Calculated properties

* surface of H–Si–CH$_{2}$–Si(O)–OCH$_{3}$ dimers strained by −1%: VASP (PBE, half hole) O 1s shift 0.33 eV, Si 2p shift of the left atom 0.55 eV
* Li$_{2}$SnF$_{6}$ [P4$_{2}$/mnm]: r2SCAN net magnetic moment 0.00 μB per atom
* PbHfO4 [P-421m]: r2SCAN+rVV10 formation energy -2.39 eV per atom
* theta-CuAl$_{2}$ [I4/mcm]: r2SCAN density 4.52 g/cm³, energy above competing phases 52 meV/atom, cohesive energy 3.85 eV/atom, states at Fermi level 0.32 per eV per atom [measured: density = 4.35 g/cm³]
* descloizite (PbZnVO$_{4}$(OH)): r2SCAN density 6.21 g/cm³, energy above competing phases -34 meV/atom, cohesive energy 4.75 eV/atom [measured: density = 6.2 g/cm³ (descloizite, specific gravity of mineral)]
* LiYO$_{2}$ [Pnma]: r2SCAN formation energy -3.18 eV per atom
* CuAu-type MgIn(101) slab: RPBE adsorption energy of H by RPBE 0.23 eV, adsorption energy of CO by RPBE -0.18 eV, adsorption energy of H less that of CO by RPBE 0.41 eV
* PtW$_{6}$Mo$_{12}$Se$_{36}$ [P3m1]: r2SCAN+rVV10 volume 20.8 Å³ per atom
* Al3BO6 [P21]: r2SCAN density 3.78 g/cm³, energy above competing phases 34 meV/atom, cohesive energy 6.51 eV/atom
* hexagonal NiSe [P6$_{3}$/mmc]: r2SCAN volume 16.1 Å³ per atom [measured: volume = 15.55 Å³/atom (diffraction)]
* ZrHg [P4/mmm]: r2SCAN+rVV10 volume 21.0 Å³ per atom [measured: volume = 20.65 Å³/atom (diffraction)]
* Ag$_{3}$NbSe$_{4}$(110) slab [P$\bar{4}$3m]: band alignment in G0W0 (on r2SCAN's bands) ionisation energy by G0W0 5.54 eV, electron affinity by G0W0 at the most stable face 3.12 eV